Computed values

yttrium gallium nitride YGa4N5 [Cmc21, no. 36] / r²SCAN / calculated energy gap 0.90 eV
ScNbFe3Al intermetallic [R3m, no. 160] / r²SCAN / volumetric mass density 6.36 g/cm^3 / decomposition energy (negative if stable) 40 meV atom⁻¹ / cohesive energy (E_coh) 4.87 eV per atom / density of states at the Fermi level 0.82 per eV per atom
CoSi2Bi [P4/nmm, no. 129] / r2SCAN+rVV10 / volumetric mass density 7.54 g/cm^3 / decomposition energy (negative if stable) 364 meV atom⁻¹ / cohesive energy (E_coh) 4.24 eV per atom / density of states at the Fermi level 0.54 per eV per atom
SnMnZn2Cu2O6 [Pm, no. 6] / r2SCAN+U / volumetric mass density 5.81 g/cm^3 / decomposition energy (negative if stable) 58 meV atom⁻¹
Fe2Be15Al2 [R-3m] / r²SCAN / volumetric mass density 3.05 g/cm^3 / decomposition energy (negative if stable) 3 meV atom⁻¹ / cohesive energy (E_coh) 3.99 eV per atom / density of states at the Fermi level 0.03 per eV per atom
La2NiO4 [P42/ncm] / r2SCAN+U / maximum local moment m_max 1.61 μ_B / magnetisation μ_0M 0.00 T / energy advantage of parallel spin alignment over the best alternative arrangement -119 meV per magnetic atom [measured: ordered moment 1.7 μB (for Ni, roughly)]
scandium vanadium nitride ScVN2 [R-3m, no. 166] / r²SCAN / G-modulus 181 GPa / Young's modulus 435 GPa
magnesium telluride [P-3m1, no. 164] / r2SCAN+rVV10 / decomposition energy (negative if stable) 426 meV atom⁻¹